DFT results

Crystal; Symmetry; Case; Functional; Remark; Result; expt.
Ti₂V₂CN₃; Cmmm, No. 65; -; MACE-MPA-0 (machine-learned potential); -; compression modulus 278 GPa; -
CdZn3S2Se2; Cmm2; on the lattice of PbZn3S2Se2; DFT-PBEsol; -; "speed of sound (shear waves, polycrystal) 2.188 km/s; Θ_D (elastic) 254.8 K"; -
SrLuCuS₂Se; Cmcm, No. 63; -; WC; doubtful: it includes the strain energy of another functional's geometry; E_f -1.72 eV per atom; -
ordered Cd₀.₂₅Zn₀.₇₅O; P4̄m2, No. 115; under biaxial strain of -1.5% in the (001) plane; hybrid DFT (HSE06); -; "calculated smallest valence-to-conduction band gap at the same k-point 1.786 eV; median energy of optical transitions 9.328 eV; strain energy 1.874 meV atom⁻¹; avg. in-plane stress (+ = tension) -1.447 GPa"; Cd0.25Zn0.75O (alloy, P63mc): band gap = 2.46 eV (film, near-band-edge luminescence)